crystal & space group & case & expt. & theory & remark & result \\
\hline
GeSiO$_4$ & P6$_3$ & - & - & WC & - & volume 16.8 Å³ per atom \\
Y3Sc2InN6 & P3m1 & - & - & DFT-LDA & - & theoretical band gap 0.41 eV \\
Ga$_3$Pb & Pm$\bar{3}$m & - & - & PET-OMat-S (machine-learned potential) & - & formation energy 0.10 eV per atom \\
InBN$_2$ & P3m1 & pressure: 6 GPa & - & GGA-PBE & - & lattice constant a 3.034 Å; lattice constant c 5.197 Å; density 6.157 g/cm³; mean distance to the nearest neighbour 1.700 Å; mean distance from the B site to its 4 nearest neighbours 1.736 Å \\
CaMnTe$_2$ & C2/m & -1.5% axial strain in the [010] direction & - & GGA-PBE & - & longest distance from Mn to its first shell of neighbours 2.979 Å; mean transverse strain 0.417 % \\
MgZnSe$_2$ & P3m1 & - & - & vdW-DF2 & - & formation energy -1.12 eV per atom \\
Li$_2$Sb$_2$O$_3$Te$_3$ & R3 & - & - & GGA-PBE & doubtful: it includes the strain energy of another functional's geometry & formation energy -0.84 eV per atom \\
Co & Fm-3m & - & volume = 11.13 Å³/atom (291 K, diffraction) & GGA-PBEsol & - & volume 10.5 Å³ per atom \\
W$_5$MoN$_6$ & Imm2 & +4.5% (001) biaxial strain & - & r²SCAN & - & density of states within about 0.4 eV of the Fermi level 0.391 states/eV per atom; energy relative to the unstrained cell 86.62 meV/atom; mean in-plane stress, positive in tension 25.69 GPa \\
InGaS$_3$ & C2/m & - & - & r2SCAN+D4 & - & electron effective mass 0.12 electron masses \\
Hf$_3$CoRu$_2$B$_3$ & Amm2 & - & - & GGA-PBE & doubtful: the average over energy may be far from the value at the Fermi level itself, and can even change the other way & density of states within about 0.2 eV of the Fermi level 0.256 states/eV per atom \\
BaHCl & P6$_3$/mmc & - & - & GGA-PBEsol & doubtful & lattice constant c 7.948 Å \\